Fe13Co2 (C2/m) | PBEsol | mean atomic volume: 11.0 A^3/atom
Mn3PtN (P-4m2) | r2SCAN | mean atomic volume: 12.5 A^3/atom; vs measured: Mn3PtN (Pm-3m): volume = 12.53 Å³/atom (diffraction)
W3Au (Pm-3n) | r2SCAN+SOC | mean atomic volume: 16.0 A^3/atom
Rb2SrCaAsP (Pm), [100] axis strained uniaxially by +3% | HSE06 | mean atomic volume: 36.8 A^3/atom
PdCu4Ni2 (P-1) | EAM (force field) | mean atomic volume: 12.1 A^3/atom
TaMoRu3Co3 (P-4m2) | PBEsol | mean atomic volume: 12.8 A^3/atom
CePt (R-3m) | PET-OMat-S (machine-learned potential) | mean atomic volume: 20.1 A^3/atom; vs measured: CePt (Cmcm): volume = 23.78 Å³/atom (diffraction)
SrC2 (C2/m) | PBEsol | mean atomic volume: 18.8 A^3/atom; vs measured: SrC2 (I4/mmm): volume = 19.09 Å³/atom (diffraction)